Simulation summary

Compound  Space group  System  Method  Remark  Theoretical direct gap E_g,dir [eV]  observed
beta-Ge3N4(0001) slab  -  7.8 Å film  PBE+D3  -  0.716  -
rocksalt PbSe(001) slab  -  12.4 Å film  SCAN  -  1.250  bulk PbSe (rocksalt, Fm-3m): smallest direct gap 0.29 eV (300 K)
Al2PSb  R3m  (11-20) surface, 4.1 Å film  WC  -  1.903  -
InGa2As3  Imm2  -  HSEsol  -  1.069  -
tetragonal WO3(100) slab  P4/ncc  13.4 Å film  HSE  -  2.163  bulk WO3 (P21/c): smallest direct gap 3.5 eV (direct optical gap, photoelectrochemical)
BiSbTe3  P2/m  two-dimensional crystal, 2 layers  r2SCAN+D4  -  0.625  -
SiGe  Pmma  (100) surface, 5.9 Å film, hydrogen-capped  HSEsol  -  2.158  -
K2NaAlF6(110) slab  Fm-3m  8.6 Å film  GGA-PBEsol  -  5.495  -
fluorite-type SrF2(111) slab  -  13.5 Å film  PW91  -  6.414  -
6H-CdI2  P3m1  sheet, 2 layers  PBEsol+D3(BJ)  -  2.419  CdI2 (P63mc): smallest direct gap 3.8 eV (at an unstated temperature, by optical reflectivity, on a single crystal)
AgInI4  P2/m  two-dimensional crystal, 3 layers  r²SCAN  -  0.935  -
9R-ZnS  R3m  (11-20) surface, 7.6 Å film  HSE  -  3.919  bulk ZnS (zincblende, F-43m): band gap 3.66 eV (300 K, direct)
hexagonal GaTe  P63/mmc  two-dimensional crystal, 3 layers  PBE+D3  -  1.065  GaTe (P63/mmc): smallest direct gap 1.45 eV (film, optical transmission)
YAlO3(11-20) slab  R-3c  5.3 Å film  HSE06@PBE  -  5.536  -
Al2Si2O7  -  film with its surfaces parallel to the (001) planes, about 9 Å thick (on the ordered crystal's own axes)  HSE  -  6.593  -
SrMgSe2  P4/mmm  (110) surface, 14.8 Å film  revTPSS  -  1.259  -
rhombohedral Sb2Se3  R-3m  sheet, 2 layers  HSE  doubtful: the step to a band edge, which was taken from another method's bands, may not hold here  0.577  bulk Sb2Se3 (Pnma): smallest direct gap 1.22 eV
Si3N4  -  film with its surfaces parallel to the (0001) planes, about 7 Å thick, with Sb for the outermost N  GGA-PBEsol  -  1.490  -
rocksalt CsCl(110) slab  Fm-3m  4.9 Å film  HSE  -  5.543  bulk CsCl (Pm-3m): band gap 8.3 eV
r-BN  R3m  two-dimensional crystal, 3 layers  HSE  -  5.815  BN (hexagonal (h-BN), P63/mmc): smallest direct gap 6.4 eV (film, 300 K, photocurrent spectroscopy)
KSbSe2  P2/c  (001) surface, 12.5 Å film  r²SCAN  -  1.414  -
SnF4  I4/mmm  two-dimensional crystal, 3 layers  HSE06@PBE  -  5.897  -
MgZn2Te3(100) slab  Imm2  10.9 Å film  GGA-PBEsol  -  1.956  -
ordered In0.5Ga0.5Se  P3m1  -  HSE06+D3(BJ)  -  1.136  -